Computed values

rVV10 run on brucite H2MgO2 (P-3m1) finished: calculated band gap = 4.2 eV
PBEsol+D3(BJ) run on tetradymite-type Sb2SeTe2, 2D sheet, 3-layer finished: calculated band gap = 0.2 eV; vs experiment: bulk Sb2SeTe2 (R-3m): band gap 0.34 eV (296 K, optical transmission)